Computed values

According to r2SCAN meta-GGA, Mo1 Si4 V1 (P4/mmm) has a V/N of 13.0 A^3/atom.
At the DFT (PBE) level, Ba2Bi2O2Se3 (C2/m) shows a V/N of 27.5 A^3/atom. Measurements on Ba2Bi2O2Se3 (P21/c) find a volume of 26.45 Å³/atom (295 K, diffraction).